Compound; Space group; Functional; Result; observed
KPbTiTaO6; #123; r²SCAN; "crystal density 7.56 g/cm3; cohesion energy 6.05 eV/atom"; -
Os3PtCu; #164; r²SCAN; formation energy per atom -0.03 eV/atom; -
Cd2AsP; #14; HSE06; "calculated smallest direct band-gap energy Eg,dir 1.07 eV; crystal density 6.03 g/cm3"; -
SnSb2; #123; r2SCAN+rVV10; average volume per atom 28.6 Å³ per atom; -
NdCrOSeS (20-1) surface; #12; r²SCAN; surface energy σ 1.15 J m⁻²; -
NiZnAl4; #124; r²SCAN; average volume per atom 14.7 Å³ per atom; -
HgZn3Te4; #31; r2SCAN+rVV10; net magnetization 0.00 μB per atom; -
rock-salt BaTe; Fm-3m; r2SCAN+rVV10; average volume per atom 43.2 Å³ per atom; volume = 42.62 Å³/atom (diffraction)
Hf2Zr3Ga3; #193; r²SCAN; "r2SCAN logarithmically averaged phonon energy ħω_log 10.9 meV; intrinsic London penetration depth calculated with r²SCAN 114 nm; intrinsic coherence length ξ0 from r²SCAN 37 nm; superconducting gap variation over the Fermi surface (r2SCAN) 32 %; electron–phonon coupling constant times mean square phonon energy in r2SCAN 137 meV²"; -
MgTa2N3; #193; r²SCAN; "shear modulus 220 GPa; Young's modulus 529 GPa"; -
AgBO2 (silver metaborate); #9; r²SCAN; "crystal density 4.38 g/cm3; formation energy with respect to competing phases 63 meV per atom; cohesion energy 5.31 eV/atom"; -
SrLaGa3O7; #35; r²SCAN; calculated energy band gap 3.98 eV; -